First-principles data

Formula	Symmetry	Case	Functional	Remark	Result	experiment
Ta3Ni2Si	Fd-3m, no. 227	neutral vacancy on the Si sublattice, 24-atom supercell	DFT (PBEsol)	-	near-Fermi-level density of states (DOS, window half-width ≈ 0.4 eV) 0.872 states/eV per atom	-
diamond-cubic Ge	-	neutral Ge self-interstitial, 32-atom supercell	GFN1-xTB (tight binding)	-	near-Fermi-level density of states (DOS, window half-width ≈ 0.4 eV) 0.229 states/eV per atom	-
ordered Ge0.5Si4.5C2	Cm, no. 8	P substitutional on Si (site 4 of 9), 1 of 18 replaced	r2SCAN meta-GGA	-	near-Fermi-level density of states (DOS, window half-width ≈ 0.4 eV) 0.132 states/eV per atom	-
Ta3WO8	C2/m, no. 12	-	r2SCAN meta-GGA	-	near-Fermi-level density of states (DOS, window half-width ≈ 0.4 eV) 0.376 states/eV per atom	-
CdI2-type HfS2	-	two-dimensional crystal, 1-layer-thick film	r²SCAN+D3(BJ)	-	m_e* 0.45 mₑ	-
α-Si3N4	-	S substitutional on N (site 3 of 4), 1 of 16 replaced	HSE06@PBE	-	calculated width of the largest electronic gap close to E_F 2.815 eV; calculated energy gap between occupied and unoccupied states 1.451 eV; total magnetic moment per cell 1 μB; highest spin moment of any atom 0.187 μB	undoped Si3N4 (P31c): optical gap = 5.6 eV (powder, diffuse reflectance edge)
ZnCdGeSiO6	R3, no. 146	-	MACE-MPA-0 (machine-learned potential)	-	ΔE_f -1.90 eV per atom	-
GaAl5As6	P3m1	-	B3LYP	-	calculated width of the largest electronic gap close to E_F 2.337 eV; calculated energy gap between occupied and unoccupied states 2.337 eV	-
ZrMoS4	P-6m2	neutral S-on-Mo antisite, 24-atom cell, from the pure elements	rev-vdW-DF2	-	E_f 4.63 eV	-
In4Ga2AsP5	Cm, no. 8	-	r2SCAN meta-GGA	-	mean separation ⟨d⟩ between phosphorus and its 4 closest neighbors 2.498 angstrom; mean separation ⟨d⟩ between arsenic and its 4 closest neighbors 2.553 angstrom	-
Fe(001) surface	Fm-3m, no. 225	10.2 Å thick film	DFT (PBEsol)	doubtful	surface energy 3.09 J m-2	Fe (δ, Im-3m): mean surface energy = 2.22 J/m² (high temperature, printed temperature unit doubtful)
NaInSe2(11-20) surface	R-3m, no. 166	5.9 Å thick film	DFT (PBEsol)	-	average nearest-neighbor distance ⟨d_NN⟩ 2.683 angstrom; geometric slab thickness excluding atomic radii 4.281 angstrom; shortest nearest-neighbor distance 2.524 angstrom	-
VTaNbC3	P3m1, no. 156	Zr substitutional on Nb, 1 of 4 replaced	r2SCAN meta-GGA	-	length of lattice vector a 3.126 angstrom; c-axis lattice parameter 7.535 angstrom; average nearest-neighbor distance at the 6-coordinate dopant site 2.273 angstrom; relative variation of the volume per atom 1.346 %	-
GaAlO3	Cm	-	DFT (PBEsol)	-	volume per atom 10.0 Å³ per atom	-
CoGa3	P42/mnm	(100) surface, 9.4 Å film	DFT-LDA	doubtful: it includes the strain energy of another functional's geometry	surface energy 1.81 J m-2	-
wurtzite AlP(10-10) surface	P63mc, no. 186	10.0 Å thick film	HSE06@PBE	-	IP 6.16 eV	-